{"compound": "monoclinic Mg2Pt4AlGa3", "space_group": "#15", "method": "PET-OMAD-S (machine-learned potential)", "bulk modulus K [GPa]": 123}
{"compound": "FePd6Au", "space_group": "P4/mmm", "method": "EAM (force field)", "bulk modulus K [GPa]": 189}
{"compound": "hexagonal Ta4Ni3", "space_group": "#191", "method": "EAM (force field)", "bulk modulus K [GPa]": 147}
{"compound": "tetragonal Hf4Mn", "space_group": "#87", "system": "on the lattice of Ta4Mn", "method": "MACE-MPA-0 (machine-learned potential)", "bulk modulus K [GPa]": 199}
{"compound": "tetragonal In2GaAl2As5", "space_group": "#119", "method": "DFT-r2SCAN", "bulk modulus K [GPa]": 68}
{"compound": "tetragonal Ta4Os", "space_group": "#87", "method": "PET-OMat-S (machine-learned potential)", "bulk modulus K [GPa]": 228}
{"compound": "Ba2RuZnO6", "space_group": "Fm-3m", "method": "SevenNet-0 (machine-learned potential)", "remark": "not the ground state", "bulk modulus K [GPa]": 119}
{"compound": "cubic MnTaMoIr", "space_group": "#216", "method": "DFT-PBEsol", "bulk modulus K [GPa]": 248}
{"compound": "hexagonal SnSe", "space_group": "#194", "method": "r2SCAN+rVV10", "bulk modulus K [GPa]": 50, "experimental value": "SnSe (Pnma): bulk modulus = 31 GPa (isothermal)"}
{"compound": "tetragonal BaZnGa2Al", "space_group": "#119", "method": "PET-MAD-S 1.6 (machine-learned potential)", "bulk modulus K [GPa]": 51}
{"compound": "rhombohedral HfZr4CN4", "space_group": "#160", "method": "MACE-MPA-0 (machine-learned potential)", "bulk modulus K [GPa]": 260}
{"compound": "tetragonal SrAu2Zn2", "space_group": "#129", "system": "on the lattice of SrAu2Al2", "method": "DFT-PBEsol", "bulk modulus K [GPa]": 73}